DFT results

Compound	Space group	Case	Theory	Remark	Maximum zone-center phonon frequency (no LO-TO splitting) [cm^-1]	experiment
Hg6S5Se	P3m1	-	PET-MAD-S 1.6 (machine-learned potential)	without LO-TO splitting	274	-
Pb2SSe	P4/mmm	+2% uniaxial strain along [001]	MACE-MPA-0 (machine-learned potential)	without LO-TO splitting	80	-
MgZn2S2Se	P3m1	-	PET-OMat-S+D3(BJ) (machine-learned potential)	without LO-TO splitting	361	-
hexagonal CdS	P63mc	-	r²SCAN	without LO-TO splitting	296	CdS (F-43m): highest zone-centre phonon 246 cm⁻¹ (film, 4.1 nm, 100 K, in situ resonant Raman)
B2PN	-	sheet, +1.5% biaxial strain in its plane	GFN1-xTB (tight binding)	without LO-TO splitting	1101	-
CaCdBr4	C2/m	-	PBEsol+D3	without LO-TO splitting	237	-
tetragonal CuAlSiSe4	I-4	-	GGA-PBE	without LO-TO splitting	398	-
trigonal TiSi3C4	P3m1	-	SevenNet-0 (machine-learned potential)	without LO-TO splitting	841	-
monoclinic Ga4Al4NP7	Cm	-	PET-OMAD-S (machine-learned potential)	without LO-TO splitting	576	-
tetragonal Ag2ZnO4	I41/amd	on the lattice of Cu2ZnO4	GGA-PBEsol	without LO-TO splitting	710	-
rock-salt TiC	Fm-3m	-	AM05	without LO-TO splitting	544	-
rhombohedral ordered Ge0.75Si0.25	R3m	-	PET-OMAD-S (machine-learned potential)	without LO-TO splitting	387	-